DFT results

r²SCAN run on As₃Ga₂In₄Sb₃ [P3m1] finished: lattice parameter a = 4.383 Å, length of lattice vector c = 21.57 Å, ρ_calc = 5.501 g/cc, avg. NN distance rNN = 2.642 Å, minimum first-shell distance around As = 2.470 Å, largest As–ligand distance in the first coordination shell = 2.673 Å
PBEsol run on BaAg2Sn3 [P6/mmm] finished: lattice parameter a = 6.350 Å, length of lattice vector c = 4.489 Å, ρ_calc = 7.512 g/cc, avg. NN distance rNN = 3.026 Å
r²SCAN run on ε1-Cu₃Ge, -1.5% equibiaxial strain in (001) finished: lattice parameter a = 4.115 Å, length of lattice vector b = 5.163 Å, length of lattice vector c = 4.605 Å, ρ_calc = 8.935 g/cc, avg. NN distance rNN = 2.546 Å, minimum first-shell distance around Ge = 2.541 Å [experimental value: Cu3Ge (Pmmn): a = 4.2 Å (on the paper's own axes)]
r²SCAN run on BiLaO₂Se [P2₁/m] finished: lattice parameter a = 6.845 Å, length of lattice vector b = 4.105 Å, length of lattice vector c = 7.879 Å, ρ_calc = 7.183 g/cc, avg. NN distance rNN = 2.472 Å, conventional unit-cell parameter β = 106.6 °
r²SCAN run on Au3AgZn4 [R-3m], at 20 GPa finished: lattice parameter a = 4.281 Å, length of lattice vector c = 21.00 Å, ρ_calc = 14.35 g/cc, avg. NN distance rNN = 2.604 Å, minimum first-shell distance around Zn = 2.591 Å, largest Zn–ligand distance in the first coordination shell = 3.028 Å
r²SCAN run on Zr2N [I41/amd] finished: lattice parameter a = 4.522 Å, length of lattice vector c = 9.632 Å, ρ_calc = 6.624 g/cc, avg. NN distance rNN = 2.240 Å, minimum first-shell distance around N = 2.240 Å, largest N–ligand distance in the first coordination shell = 2.267 Å
r²SCAN run on Hf₂N₆Ti₃Zr [C2/m], under 6 GPa finished: lattice parameter a = 5.372 Å, length of lattice vector b = 9.306 Å, length of lattice vector c = 5.324 Å, ρ_calc = 8.954 g/cc, avg. NN distance rNN = 2.155 Å, minimum first-shell distance around N = 2.131 Å
r²SCAN run on RuSi₂Ti₂ [Immm], +0.8% equibiaxial strain in (001) finished: lattice parameter a = 3.804 Å, length of lattice vector b = 5.130 Å, length of lattice vector c = 7.599 Å, ρ_calc = 5.666 g/cc, avg. NN distance rNN = 2.466 Å, minimum first-shell distance around Ru = 2.361 Å